{"formula": "hexagonal V2SiN2S2", "sg": "P-6m2, No. 187", "xc": "PBEsol", "enthalpy of formation [eV per atom]": -1.00}
{"formula": "tetragonal Ti4FeRh", "sg": "P4/mmm, No. 123", "case": "uniaxially strained by -0.5% along [110]", "xc": "r2SCAN", "theoretical energy gap [eV]": 0.00}
{"formula": "cubic TaF3Cl", "sg": "Pm-3m, No. 221", "xc": "r2SCAN", "remark": "doubtful", "density of states within about 0.2 eV of the Fermi energy [states/eV per atom]": 0.369}
{"formula": "tetragonal Nb3Au5", "sg": "P4/mmm, No. 123", "xc": "LDA", "density of states within about 0.2 eV of the Fermi energy [states/eV per atom]": 0.848}
{"formula": "monoclinic Pb6SSeTe4", "sg": "Cm, No. 8", "case": "under biaxial strain of -1% in the (100) plane", "xc": "PBEsol", "strain-induced change in total energy [meV per atom]": 2.709, "mean in-plane stress (negative in compression) [GPa]": -1.413}
{"formula": "orthorhombic Co6CdHg2Si3", "sg": "Cmmm, No. 65", "xc": "PBEsol", "enthalpy of formation [eV per atom]": -0.24}
{"formula": "TeO2Br2", "sg": "P4/mmm", "xc": "PBEsol", "theoretical energy gap [eV]": 0.00}
{"formula": "4H-SnS2", "xc": "LDA", "theoretical energy gap [eV]": 1.24, "experimental value": "band gap = 2.22 eV (4-layer polytype, optical absorption)"}
{"formula": "monoclinic Li2PbGeS3Se", "sg": "Cm, No. 8", "xc": "HSE06", "enthalpy of formation [eV per atom]": -0.87}
{"formula": "tetragonal Hf4MoSi3", "sg": "I4/mcm, No. 140", "xc": "SevenNet-l3i5 (machine-learned potential)", "enthalpy of formation [eV per atom]": -0.72}
{"formula": "orthorhombic CuGe", "sg": "Immm, No. 71", "case": "lattice parameters set to CuSi values", "xc": "PBEsol", "theoretical energy gap [eV]": 0.00}
{"formula": "SrCa3SiGe", "sg": "Pmc21", "xc": "r2SCAN", "theoretical energy gap [eV]": 0.66}
{"formula": "monoclinic Ni4Sn3Sb", "sg": "C2/c, No. 15", "xc": "PBEsol", "enthalpy of formation [eV per atom]": -0.33}
{"formula": "In4Sn3PbTe4", "sg": "Pm", "case": "on the lattice of In4PbGe3Te4", "xc": "BEEF-vdW", "theoretical energy gap [eV]": 0.00}
{"formula": "tetragonal ScTiCoIn", "sg": "P4mm, No. 99", "xc": "PBEsol", "density of states within about 0.2 eV of the Fermi energy [states/eV per atom]": 1.084, "average band velocity magnitude at E_F [10⁵ m/s]": 2.211}
{"formula": "monoclinic Cd3Zn2STe4", "sg": "Cm, No. 8", "case": "1 GPa", "xc": "HSE06", "theoretical energy gap [eV]": 1.65}